Simulation summary

LiAlO2 [I41/amd] by PBEsol -> crystallographic density D_x 3.500 g cm⁻³, average nearest-neighbor distance 1.900 Å, cell parameter a 3.877 Å, cell length c 8.320 Å, mean bond length between the Al site and its 6 nearest neighbours 1.927 Å [experiment: density 3.51 g/cm³ (δ), a = 3.887, c = 8.3 Å (powder, diffraction)]
Sr2TiHfO6 [P4/mmm] by PBEsol (remark: doubtful) -> m_e* 0.66 m_e